DFT (PBEsol) predicts that RbMgAgTe$_{2}$ [I-4m2] (-0.5% uniaxial strain parallel to [001]) has an ε(0) of 11.

DFT (PBEsol) gives BeZnSe$_{2}$ [P-4m2] a V/N of 19 A^3/atom.

r2SCAN meta-GGA gives WHfSi$_{2}$ [Imm2] a volumetric mass density of 10.76 g/cm³, a ⟨d$_{NN}$⟩ of 2.580 angstrom, a lattice parameter a of 3.241 angstrom, a b-axis lattice constant of 7.813 angstrom, a c-axis length of 5.099 angstrom and an average of the 12 shortest interatomic distances from the Hf site of 2.889 angstrom.

HSE06 hybrid DFT predicts that NbCr$_{2}$Si [Ama2] has a calculated VBM–CBM gap of 0.0 eV.

SevenNet-0 (machine-learned potential) gives Lu$_{4}$SiGe$_{3}$O$_{14}$ [R-3m] a V/N of 11 A^3/atom.

vdW-DF2 gives TiPd$_{7}$ [I4/mmm] a density of electronic states g(E) within roughly 0.2 eV on either side of the Fermi level of 0.954 states/eV per atom.

DFT-LDA predicts that CuAl [Pm-3m] (biaxial ε$_{∥}$ = +2.4%, (001) plane) has a V/N of 13 A^3/atom. As measured, unstrained CuAl (C2/m) has a volume of 14.03 Å³/atom (diffraction).

Stillinger-Weber (force field) predicts that CdHg$_{2}$Zn$_{2}$S$_{5}$ [R3m] has a bulk modulus of 81 GPa.

r2SCAN+SOC gives V$_{3}$WGa$_{2}$C$_{2}$ [P3m1] a density of electronic states g(E) within roughly 0.2 eV on either side of the Fermi level of 0.534 states/eV per atom.

r2SCAN meta-GGA gives Mg$_{2}$ZnCdSe$_{4}$ [Cm] (biaxial ε$_{∥}$ = +2%, (010) plane) a V/N of 27 A^3/atom.

r2SCAN meta-GGA predicts that D0a TiCu$_{3}$ (-3% uniaxial strain parallel to [010]) has a lattice parameter a of 4.296 angstrom, a b-axis lattice constant of 5.221 angstrom, a c-axis length of 4.450 angstrom, a volumetric mass density of 7.934 g/cm³, a ⟨d$_{NN}$⟩ of 2.524 angstrom and a smallest first-neighbour distance of titanium of 2.557 angstrom.

DFT-LDA predicts that La$_{3}$In$_{2}$Ge [P-3m1] (remark: doubtful: it includes the strain energy of another functional's geometry) has a formation energy per atom of -0.6 eV atom⁻¹.

HSE06 hybrid DFT gives MgCd$_{3}$Te$_{4}$ [Pmm2] (under +1.2% shear between [001] and [010]) a lowest optical-branch frequency at the BZ center (negative for an imaginary mode) of 35.21 1/cm.

DFT (PBEsol) gives scandium(III) oxide [R-3c] a highest Γ-point phonon frequency of the simulation cell of 638.3 1/cm.

DFT (PBEsol) predicts that 2H-ScCuO$_{2}$ has a formation energy per atom of -2.4 eV atom⁻¹.

DFT (PBEsol) predicts that Cu$_{3}$AsSe$_{3}$S [R3m] has a formation energy per atom of -0.1 eV atom⁻¹.

BLYP predicts that Ca$_{2}$MgGa$_{3}$ [R-3m] (at the lattice parameters of Ca$_{2}$MgAl$_{3}$) has a density of electronic states g(E) within roughly 0.2 eV on either side of the Fermi level of 0.511 states/eV per atom.

r2SCAN meta-GGA predicts that zinc telluride [P6$_{4}$22] (under +6.75% shear between [0001] and [1-100]) has a calculated VBM–CBM gap of 1.0 eV. When unstrained ZnTe (F-43m) is measured, the band gap is 2.2 eV (approximate).

DFT (PBEsol) predicts that Sc$_{2}$HfCdC [P4/mmm] (at the lattice parameters of Sc$_{2}$HfInC) has a density of electronic states g(E) within roughly 0.2 eV on either side of the Fermi level of 0.718 states/eV per atom, a direction-averaged Drude plasma frequency of 1.778 eV, an intraband plasma frequency ω$_{p}$ (E ∥ ab) of 1.653 eV, a c-axis unscreened plasma energy of 2.004 eV, a directionally averaged resistivity–mean free path product of 33.03 10⁻¹⁶ Ω m² and a product of resistivity and electron mean free path in the ab plane of 33.08 10⁻¹⁶ Ω m².

DSH gives BeZnTe$_{2}$ [P-4m2] (+1.5% uniaxial strain parallel to [001]) a calculated VBM–CBM gap of 2.7 eV.

HISS predicts that Be$_{2}$Cd$_{2}$S$_{3}$Se [P3m1] has a calculated VBM–CBM gap of 2.4 eV.

SevenNet-0 (machine-learned potential) gives V$_{2}$CSn [R-3m] a Hill shear modulus of 46.49 GPa, an isotropic Young's modulus in the Voigt–Reuss–Hill (VRH) scheme of 128.1 GPa, an elastic stiffness coefficient c$_{11}$ of 238.6 GPa, an elastic stiffness coefficient c$_{12}$ of 158.2 GPa, an elastic stiffness coefficient c$_{13}$ of 131.0 GPa and an elastic stiffness coefficient c$_{33}$ of 252.3 GPa.

SG4 predicts that TiVGe [P4/nmm] (under +3.6% shear between [001] and [110]) has a density of electronic states g(E) within roughly 0.2 eV on either side of the Fermi level of 0.547 states/eV per atom, an elastic strain energy of 5.525 meV/atom and a σ$_{shear}$ of 3.328 GPa.

r2SCAN meta-GGA predicts that N4TiW2Zr [Amm2] (on the lattice of TiNbW2N4) has a density of electronic states g(E) within roughly 0.2 eV on either side of the Fermi level of 0.140 states/eV per atom.